Calculated properties

We ran DFT-r2SCAN on orthorhombic indium orthotantalate (InTaO4) (space group Cmmm, orthorhombic) (-2% (100) biaxial strain) and found that its computed band gap is 2.90 eV.
We ran DFT-PBEsol on kesterite-type copper zinc tin selenide (+2% (001) biaxial strain) and found that its computed band gap is 0.00 eV. As measured, unstrained Cu2ZnSnSe4 (tetragonal, I-4) has a band gap of 1.0 eV.
We ran PBE0@PBE on cristobalite-type AlPO4 (space group I-4) and found that its computed band gap is 8.24 eV. In experiments on AlPO4 (phase not stated), the optical gap is 8.1 eV.
We ran GW (G₀W₀@LDA) on zinc-blende gallium monophosphide (space group F-43m, cubic) and found that its computed band gap is 2.23 eV. When it is measured, the band gap is 2.3 eV (p-type).
We ran DFT-HSE06 on paraelectric lithium metatantalate (uniaxially strained by -2.25% along [1-100]) and found that its computed band gap is 4.77 eV. In the lab, unstrained LiTaO3 (R3c) shows a band gap of 4.8 eV.
We ran WC on cubic IrAu (space group Pm-3m, cubic) and found that its computed band gap is 0.00 eV.
We ran DFT-HSE06 on tetragonal lanthanum orthovanadate and found that its computed band gap is 4.51 eV. In the lab, LaVO4 (monoclinic monazite, P21/c) shows a band gap of 3.5 eV (powder).
We ran DFT-PBEsol on cubic trigermanium tetranitride (Ge3N4) (space group I-43d, cubic) and found that its computed band gap is 1.87 eV.
When galena (lead monosulfide) (space group Fm-3m, cubic) is calculated with DFT-r2SCAN, the computed band gap is 0.70 eV. When it is measured, the band gap is 0.41 eV (direct).
When trigonal Mo2SeS3 (space group P3m1, trigonal) is calculated with HSE06@PBE, the computed band gap is 1.27 eV. As measured, Mo2SeS3 (alloy, P63/mmc) has an optical gap of 1.79 eV (1 layer, photoluminescence).
We ran DFT-PBE on AlBN2 (space group Pmma) and found that its computed band gap is 2.43 eV.
We ran DFT-HSE06 on tetragonal ScSi2NbO8 (space group I-4m2, tetragonal) and found that its computed band gap is 4.45 eV.
We ran DFT-PBE on trigonal InGa4AlN6 (space group P3m1, trigonal) and found that its computed band gap is 0.92 eV.
When wurtzite germanium carbide (under an applied pressure of 1.5 GPa) is calculated with GW (G₀W₀@PBEsol), the computed band gap is 3.19 eV.
We ran PBE0@PBE on rhombohedral Pb2ZrSnO6 (space group R3m, rhombohedral) (+0.8% (0001) biaxial strain) (remark: doubtful: the step to a band edge, which was taken from another method's bands, may not hold here) and found that its computed band gap is 5.07 eV.
We ran DFT-PBE on trigonal GaAlN2 (space group P3m1, trigonal) and found that its computed band gap is 2.59 eV.